According to HSE, monoclinic Au8Ga3Sn2 [No. 12] (remark: doubtful: it includes the strain energy of another functional's geometry) has an enthalpy of formation of -0.08 eV atom⁻¹. At the GGA-PBEsol level, monoclinic Bi3SbSe6 [No. 11] shows an enthalpy of formation of -0.32 eV atom⁻¹. At the HSE level, orthorhombic Sc5Co2In4 [No. 55] (remark: doubtful: it includes the strain energy of another functional's geometry) shows an enthalpy of formation of -0.43 eV atom⁻¹. At the RPA@r2SCAN level, tetragonal SnPbTi2O6 [No. 107] shows an enthalpy of formation of -2.45 eV atom⁻¹. According to SevenNet-l3i5 (machine-learned potential), Heusler GdAu2In has an enthalpy of formation of -0.71 eV atom⁻¹. At the HSE level, orthorhombic CaCuIn2 [No. 63] (remark: doubtful: it includes the strain energy of another functional's geometry) shows an enthalpy of formation of -0.36 eV atom⁻¹. According to HSE, Rh2CoAl [Fm-3m] (remark: doubtful: it includes the strain energy of another functional's geometry) has an enthalpy of formation of -0.86 eV atom⁻¹. According to optB88-vdW, cubic RhIn2 [No. 225] (remark: doubtful: it includes the strain energy of another functional's geometry) has an enthalpy of formation of -0.24 eV atom⁻¹. According to DFT-LDA, orthorhombic SrPdO3 [No. 63] has an enthalpy of formation of -1.97 eV atom⁻¹. According to r²SCAN, trigonal SrMgAlSi3 [No. 156] has an enthalpy of formation of -0.13 eV atom⁻¹. At the optB88-vdW level, trigonal Nb12Ga6BC5 [No. 162] (remark: doubtful: it includes the strain energy of another functional's geometry) shows an enthalpy of formation of -0.57 eV atom⁻¹. At the HSE level, orthorhombic Hf4TiW [No. 38] shows an enthalpy of formation of 0.16 eV atom⁻¹. According to rev-vdW-DF2, RbSrCl3 [Pnma] (remark: doubtful: it includes the strain energy of another functional's geometry) has an enthalpy of formation of -2.45 eV atom⁻¹. According to rev-vdW-DF2, Ta5Nb5C2N3 [P3m1] (remark: doubtful: it includes the strain energy of another functional's geometry) has an enthalpy of formation of -0.81 eV atom⁻¹. According to r²SCAN, Cd2Hg3Se2TeS2 [Pm] has an enthalpy of formation of -0.39 eV atom⁻¹. At the GGA-PBEsol level, monoclinic Ti2Pt2CoCu3 [No. 6] shows an enthalpy of formation of -0.45 eV atom⁻¹. According to PET-OMat-S (machine-learned potential), monoclinic Ti3Se4STe [No. 8] (remark: doubtful: it includes the strain energy of another functional's geometry) has an enthalpy of formation of -1.07 eV atom⁻¹. According to HSE, Sr2YTaO6 [P21/c] has an enthalpy of formation of -3.29 eV atom⁻¹. According to r2SCAN+SOC, hexagonal Ca3Pd2Ga3Ge [No. 189] (remark: doubtful: it includes the strain energy of another functional's geometry) has an enthalpy of formation of -0.63 eV atom⁻¹. According to OFR2, La4AgZn2Al [C2/m] (remark: doubtful: it includes the strain energy of another functional's geometry) has an enthalpy of formation of -0.30 eV atom⁻¹. According to r2SCAN+SOC, rhombohedral BaAu3Si [No. 160] (remark: doubtful: it includes the strain energy of another functional's geometry) has an enthalpy of formation of -0.61 eV atom⁻¹. According to r2SCAN+SOC, trigonal RuIr2Si2 [No. 164] (remark: doubtful: it includes the strain energy of another functional's geometry) has an enthalpy of formation of -0.57 eV atom⁻¹. At the r2SCAN+D3(BJ) level, Ga3AlSe4 [P3m1] shows an enthalpy of formation of -0.72 eV atom⁻¹. At the r²SCAN level, B20 PtAl [P213] shows an enthalpy of formation of -1.11 eV atom⁻¹. In experiments on it, the formation enthalpy is -199.9 kJ/mol (quoted from the de Boer and Pretorius compilations). According to GGA-PBEsol, tetragonal CeScSi [No. 139] has an enthalpy of formation of -0.51 eV atom⁻¹. At the r²SCAN level, tetragonal LaNi2SnP [No. 129] shows an enthalpy of formation of -0.78 eV atom⁻¹. At the r²SCAN level, hexagonal ordered Ba0.5Sr0.5O [No. 187] shows an enthalpy of formation of -2.84 eV atom⁻¹. According to PET-MAD-S 1.6 (machine-learned potential), orthorhombic PdCu5Zn6 [No. 65] has an enthalpy of formation of -0.19 eV atom⁻¹. According to DFT-LDA, Hf2TiSi2 [P4/mbm] (remark: doubtful: it includes the strain energy of another functional's geometry) has an enthalpy of formation of -0.84 eV atom⁻¹. According to rSCAN, Cs4Se2Te3S [P1] (remark: doubtful: it includes the strain energy of another functional's geometry) has an enthalpy of formation of -0.87 eV atom⁻¹. At the GGA-PBEsol level, ScPd3Au3 [R-3] shows an enthalpy of formation of -0.48 eV atom⁻¹. At the GGA-PBEsol level, monoclinic Ca2Mn3ReO16 [No. 8] (remark: doubtful: it includes the strain energy of another functional's geometry) shows an enthalpy of formation of -1.74 eV atom⁻¹.